Ca4PBr5 in C2/m was studied in PET-OMat-S (machine-learned potential), where its formation enthalpy equals -1.99 eV atom⁻¹. Within SCAN+rVV10, In2ScAsS3 in Cm is found to have an electron effective mass m* of 0.20 mₑ. Within rMS-RPBEl, alpha-B in R-3m (+1.5% uniaxial strain along [11-20]) is found to have an atomic volume of 7.4 Å³ per atom. Measurements on unstrained B (R-3m) find a volume of 7.32 Å³/atom (diffraction). Rb2MgCdF6 in Fm-3m (+0.75% biaxial strain in the (001) plane) was studied in HSE, where its calculated band gap equals 7.32 eV. trigonal ZrVNbN3 in No. 156 was studied in HSE12s, where its calculated band gap equals 0.00 eV. orthorhombic Sr2HfO4 in No. 55 was studied in GGA-PBEsol, where its formation enthalpy equals -3.21 eV atom⁻¹. tetragonal YPt2Cu in No. 139 was studied in GGA-PBEsol, where its calculated band gap equals 0.00 eV. Within vdW-DF2, B19 MoIr ((001) in-plane biaxial strain of -1%) is found to have an atomic volume of 15.9 Å³ per atom. As measured, unstrained MoIr (Pmma) has a volume of 14.64 Å³/atom (diffraction). Within PET-MAD-S 1.6+D3(BJ) (machine-learned potential), rhombohedral NaAu2AlF6 in No. 148 (remark: without LO-TO splitting) is found to have a top zone-centre optical mode of 568 cm-1. tetragonal AgCuHgSnSe4 in No. 82 was studied in PET-OMAD-S (machine-learned potential), where its GH equals 15.09 GPa, its E_VRH equals 41.49 GPa, its elastic stiffness coefficient c11 equals 67.62 GPa, its elastic stiffness coefficient c12 equals 50.72 GPa, its elastic stiffness coefficient c13 equals 49.00 GPa and its elastic stiffness coefficient c33 equals 62.99 GPa. hexagonal HfZr2 in No. 191 was studied in rev-vdW-DF2, where its atomic volume equals 22.4 Å³ per atom. MgAl2SnO6 in R3 (+0.5% biaxial strain in the (0001) plane) was studied in r²SCAN, where its calculated Eg^dir equals 4.131 eV. Within r2SCAN+SOC, orthorhombic Mo2CSi in No. 31 is found to have an atomic volume of 12.9 Å³ per atom. hexagonal Co3Si in No. 194 (+1.2% strain applied along the [0001] axis) was studied in GFN1-xTB (tight binding), where its atomic volume equals 10.6 Å³ per atom. Within GGA-PBEsol, stannite Cu2MnSnSe4 in No. 121 ((001) in-plane biaxial strain of -1%) is found to have a DOS near EF (about ±0.2 eV) of 0.217 states/eV per atom, a degree of spin polarisation around EF of 6.95 %, a maximum spin magnetic moment on a single atom of 3.997 μ_B, a strain energy of 0.951 meV per atom and an average of the two in-plane principal stresses (tension taken as positive) of -0.654 GPa. orthorhombic Sc3W2Se in No. 71 was studied in GGA-PBEsol, where its atomic volume equals 19.3 Å³ per atom. Within LDA (VWN), rhombohedral TiV2C2 in No. 166 is found to have a DOS near EF (about ±0.2 eV) of 0.378 states/eV per atom. Cu2MgSnSSe3 in Cm was studied in GGA-PBEsol, where its lowest zone-centre optic mode frequency (negative when imaginary) equals 54.68 cm-1. CrIr3 in Pm-3m (-1.5% biaxial strain in the (110) plane) was studied in LAK, where its DOS near EF (about ±0.2 eV) equals 0.617 states/eV per atom, its Fermi-surface average of vF equals 6.191 10⁵ m/s, its degree of spin polarisation around EF equals 43.41 % and its maximum spin magnetic moment on a single atom equals 2.565 μ_B. Within rev-vdW-DF2, BSe in R-3m (+1.6% biaxial strain in the (0001) plane) (remark: doubtful: two programs disagree under rev-vdW-DF2) is found to have a lattice thermal conductivity κL along c at 300 K of 3.135 W/m-K. Within GGA-PBEsol, tetragonal Rh2NiGe in No. 123 is found to have an atomic volume of 12.8 Å³ per atom. Within GGA-PBEsol, rhombohedral NaLi2MoF6 in No. 148 (remark: doubtful) is found to have a hole eff. mass (directional harmonic avg.) of 9.060 mₑ. Within MACE-MPA-0 (machine-learned potential), tetragonal ZnHg4Se5 in No. 82 is found to have a GH of 14.10 GPa, an E_VRH of 38.03 GPa, an elastic stiffness coefficient c11 of 56.82 GPa, an elastic stiffness coefficient c12 of 31.54 GPa, an elastic stiffness coefficient c13 of 37.34 GPa and an elastic stiffness coefficient c33 of 51.94 GPa. cubic PdGa in No. 221 was studied in r²SCAN (remark: without LO-TO splitting), where its top zone-centre optical mode equals 150 cm-1.